Crystal & Symmetry & Case & Theory & Remark & Result & experiment \\
\hline
HfSiO4 & Cmmm & - & GW (G0W0 from PBE) & - & theoretical minimum direct band gap 3.753 eV & - \\
alpha-Zr & P63/mmc & +2% uniaxial strain along [11-20], other dimensions held & PET-OMat-S (machine-learned potential) & - & wavenumber of the lowest-lying optical phonon at the Brillouin zone centre (negative if imaginary) 60.17 cm-1 & - \\
NaCl-type cadmium(II) telluride & - & uniaxial [110] strain of -2.25%, laterally clamped & DFT-r2SCAN & - & near-Fermi-level density of states (DOS, window half-width ≈ 0.2 eV) 0.332 states/eV per atom; avg. Fermi velocity vF 5.217 10⁵ m/s; ΔE vs. the undeformed cell 4.189 meV per atom; axial stress under uniaxial loading (tensile positive) -1.966 GPa & - \\
CuInW2O8 & C2/c & strained +2.25% in shear between [001] and [010] & DFT-PBEsol & - & average nearest-neighbor distance 1.899 Å; shortest O–neighbor distance in the first coordination shell 1.816 Å; longest O–neighbour distance in the first coordination sphere 2.251 Å & - \\
nickel & Fm-3m & - & DFT-PBEsol & - & bulk modulus 231 GPa & bulk modulus = 187.6 GPa (0 K) \\
tungstic oxide & Cmcm & -3% uniaxial deformation along [100] & revPBE & without LO-TO splitting & highest-frequency Γ mode without LO–TO splitting 974 cm-1 & - \\
ZrTa & Cmmm & - & DFT-PBEsol & - & bulk modulus 142 GPa & - \\
willemite-II trisilicon tetranitride & - & -1.5% (110) biaxial strain & DFT-PBEsol & - & ΔE vs. the undeformed cell 7.854 meV per atom; avg. in-plane stress (+ = tension) -8.795 GPa & - \\
Sr2LaRuO6 & R-3 & -3% biaxial strain in the (11-20) plane & DFT-PBE & doubtful & average electron effective mass 0.82 m_e & - \\
SnGe3TeSe3 & Pm & +0.8% biaxial strain in the (001) plane & HSE06@PBE & - & theoretical minimum direct band gap 1.156 eV & - \\
BaMg2Bi2 & P-3m1 & uniaxial [0001] strain of +2.4%, laterally clamped & DFT (LDA) & - & ΔE vs. the undeformed cell 3.665 meV per atom; axial stress under uniaxial loading (tensile positive) 1.499 GPa & - \\
silver indium ditelluride & I-42d & - & DFT-PBEsol & - & bulk modulus 44 GPa & bulk modulus = 34.01 GPa (powder) \\
Ga4SeS3 & P-3m1 & ordering with P-3m1 symmetry, 17% of pairs unlike & GLLB-SC & - & directionally averaged hole effective mass (harmonic mean) 0.434 m_e & - \\
Ge5SiN8 & F-43m & +3% (111) biaxial strain & DFT-PBE & - & volume 10 Å³/atom & - \\
Li6S2HI & C2 & +3% biaxial strain parallel to (001), zero out-of-plane strain & PBEsol+D3 & - & average electron effective mass 0.44 m_e & - \\
Pt2PdNiSi4 & Pm & - & PET-OMat-S (machine-learned potential) & - & bulk modulus 162 GPa & - \\
Sn2GeTe3 & P-3m1 & - & DFT-PBE & doubtful: the gap is so narrow that the bands may be crossed or inverted & theoretical minimum direct band gap 0.155 eV & - \\
SrRu2NbO6 & Fm-3m & - & DFT-PBEsol & - & mass density 6.940 g/cm^3; average nearest-neighbor distance 2.087 Å; a 7.709 Å; Nb-site bond length averaged over the 12 nearest neighbours 2.726 Å & - \\
CsBeNiF6 & Imma & - & PBE+U & - & formation energy -2.7 eV/atom & - \\
rock-salt lithium hydride & - & -1.2% (111) biaxial strain & GW (G0W0 from PBE) & - & theoretical minimum direct band gap 4.799 eV & - \\
Li2CuBi & Fm-3m & at 12 GPa & WC & - & theoretical band gap 0.0 eV & - \\
Sn3Si2GeO12 & P1 & - & DFT-PBE & doubtful & directionally averaged hole effective mass (harmonic mean) 7.369 m_e & - \\
Rb2MnV4O13 & I4mm & - & DFT-r2SCAN & - & magnetization M 0.1 Bohr magnetons per atom & - \\
Li5CuCl6 & C2/m & - & PET-MAD-S 1.6 (machine-learned potential) & without LO-TO splitting & highest-frequency Γ mode without LO–TO splitting 386 cm-1 & - \\